Compound	Symmetry	System	Method	Remark	Result	expt.
GdPdTl	P-62m	-	DFT-PBEsol	-	a-axis lattice constant 7.706 Å; c lattice constant 3.844 Å; crystal density 11.80 g cm⁻³; mean nearest-neighbor separation 2.892 Å; minimum distance between any two atoms 2.798 Å	a = 7.766, c = 3.807 Å (diffraction)
WAl12	Im-3	substitutional Sn impurity at the Al site (Sn_Al), site fraction 1/24	DFT-r2SCAN	-	a-axis lattice constant 7.591 Å; average nearest-neighbor distance at the 11-coordinate dopant site 2.907 Å; lattice volume change on a per-atom basis 2.091 %	-
InGaSn2	P4/mmm	substitutional Tl impurity at the In site (Tl_In), site fraction 1/8	DFT-r2SCAN	doubtful: the cells may differ in a second way, such as a distortion that only some of them made, so their differences needn't come from the stated change	a-axis lattice constant 3.286 Å; c lattice constant 9.276 Å; average nearest-neighbor distance at the 14-coordinate dopant site 3.632 Å; lattice volume change on a per-atom basis 0.242 %	-
Al4Hf2NbC6	R-3m	Hg substituting for Al (4-fold site), 1 in 16	DFT-r2SCAN	-	a-axis lattice constant 3.298 Å; c lattice constant 49.01 Å; average nearest-neighbor distance at the 4-coordinate dopant site 2.264 Å; lattice volume change on a per-atom basis 1.432 %	-